Computed values

* BiNi2ZrSc4 (Fmmm), magnesium incorporated on the bismuth sublattice, sublattice concentration 1/4: DFT-HSE06 DOS near EF (about ±0.4 eV) 0.634 states/eV per atom
* V3Ag2S6Te (P-62m): HSE12 DOS near EF (about ±0.4 eV) 0.292 states/eV per atom
* CoTl2GeO6 (R3), Sn substituting for Tl (site 2 of 2), 1 in 8: DFT-HSE06 DOS near EF (about ±0.4 eV) 0.042 states/eV per atom, spin polarization around the Fermi energy -4.64 %, net spin magnetization integrated over the cell 11.96 μ_B, maximum atom-resolved spin moment 2.691 μ_B
* AuNi2Sc (P4/mmm), neutral scandium on the nickel site, 32-atom simulation cell: DFT-PBEsol (remark: doubtful) DOS near EF (about ±0.4 eV) 0.351 states/eV per atom
* beta-MoGe2 (I4/mmm), Mn substituting for Ge, 25% Mn: WC DOS near EF (about ±0.4 eV) 0.604 states/eV per atom, spin polarization around the Fermi energy 42.17 %, net spin magnetization integrated over the cell 3.023 μ_B, maximum atom-resolved spin moment 2.981 μ_B
* CuCeGe (P63/mmc): DFT-HSE06 DOS near EF (about ±0.4 eV) 0.210 states/eV per atom, spin polarization around the Fermi energy 30.35 %, maximum atom-resolved spin moment 0.993 μ_B; vs experiment: ordered moment = 1.11 μB (for Ce, 1.5 K, neutron powder diffraction)
* Sr2Pd2Au2As2BiSb (Imma): v2-sregTM DOS near EF (about ±0.4 eV) 0.428 states/eV per atom
* PtSc3C (Imma), neutral vacancy on the scandium sublattice (13-fold site), 30-atom simulation cell: DFT-r2SCAN (remark: doubtful: a label or description may not fit the structure that was computed) DOS near EF (about ±0.4 eV) 0.709 states/eV per atom
* Ba2Zn4AlSn3 (P-4m2), neutral Sn vacancy (4-fold site), 30-atom cell: HSE12 DOS near EF (about ±0.4 eV) 0.256 states/eV per atom
* SrIrCoO6 (P312), neutral O interstitial, 27-atom cell: optPBE-vdW DOS near EF (about ±0.4 eV) 0.671 states/eV per atom, spin polarization around the Fermi energy 5.40 %, net spin magnetization integrated over the cell 3.154 μ_B, maximum atom-resolved spin moment 0.783 μ_B
* Pd3Sr2AsP2 (Immm), neutral strontium on the palladium site (site 1 of 4), 32-atom simulation cell: DFT-PBEsol DOS near EF (about ±0.4 eV) 0.341 states/eV per atom
* HfNb2V3N6 (P3m1): r2SCAN+SOC DOS near EF (about ±0.4 eV) 0.350 states/eV per atom